DFT results

[a calculation of Ce³⁺'s light (PBEsol ΔSCF and a learned potential's force constants)] strontium magnesium pyrophosphate (P2₁, #4): width of each of the two Ce³⁺ emission bands at 300 K = 227 meV
[a calculation of Ce³⁺'s light (PBEsol ΔSCF and a learned potential's force constants)] Ca1 Cl1 F6 P1 (P1̄, #2): width of each of the two Ce³⁺ emission bands at 300 K = 145 meV
[a calculation of Ce³⁺'s light (PBEsol ΔSCF and a learned potential's force constants)] cubic yttrium oxyfluoride (F4̄3m, #216): width of each of the two Ce³⁺ emission bands at 300 K = 182 meV
[a calculation of Ce³⁺'s light (PBEsol ΔSCF and a learned potential's force constants)] strontium hydride iodide (P4/nmm, #129): width of each of the two Ce³⁺ emission bands at 300 K = 353 meV